Computed values

1. Ni3Pd2Co [Amm2], -2.4% (001) biaxial strain: PET-OMat-S (machine-learned potential) volume 12.2 Å³ per atom
2. CoSe [P63/mmc], at 3 GPa: PBE volume 14.4 Å³ per atom [expt.: CoSe (P63/mmc) at ambient pressure: volume 15.12 Å³/atom (diffraction)]
3. V3BiSb [R-3m]: PBEsol volume 17.7 Å³ per atom
4. ZnMn2O4 [I41/a]: SevenNet-0 (machine-learned potential) (remark: not the ground state) volume 11.2 Å³ per atom [expt.: ZnMn2O4 (I41/amd): volume 10.80 Å³/atom (diffraction)]